## LiCoSiO4 (Imma)
r2SCAN+U results
volume: 8.6 Å³/atom

## ZrPo2Te3 (Cmcm, #63)
r2SCAN+D4 results
volume: 36.2 Å³/atom

## Pd4Mo3 (R-3, #148)
DFT (r2SCAN) results
volume: 15.2 Å³/atom

## InHfBaP3 (Cmcm, #63)
DFT (r2SCAN) results
volume: 24.7 Å³/atom

## RhNiYLu (F-43m, #216)
DFT (r2SCAN) results
volume: 18.9 Å³/atom

## SiC7 (P-43m, #215)
DFT (r2SCAN) results
volume: 6.8 Å³/atom

## In7Sb3Te6 (F222, #22)
hybrid DFT (HSE06) results
volume: 36.7 Å³/atom

## Ca3SiO (Pnma)
DFT (r2SCAN) results
volume: 20.8 Å³/atom
experiment: volume 20.98 Å³/atom (diffraction)

## Sc3NaS4 (R-3m, #166)
DFT (PBEsol) results
volume: 18.3 Å³/atom

## wurtzite InSb (P63mc)
hybrid DFT (HSE06) results
volume: 35.1 Å³/atom
experiment: InSb (F-43m): volume 34.12 Å³/atom (diffraction)

## PdP3 (Im-3, #204)
DFT (PBEsol) results
volume: 16.7 Å³/atom

## V2Ga4O11 (R32, #155)
r2SCAN+D4 results
volume: 11.4 Å³/atom

## Sn11Ti3O7 (P21, #4)
DFT (r2SCAN) results
volume: 23.4 Å³/atom

## Pd6ZrSc (I4mm, #107)
DFT (r2SCAN) results
volume: 15.9 Å³/atom

## ZnGa2Ge2O8 (Cmce)
DFT (r2SCAN) results
volume: 10.5 Å³/atom

## W5In3O15 (P4/mbm, #127)
DFT (r2SCAN) results
volume: 13.0 Å³/atom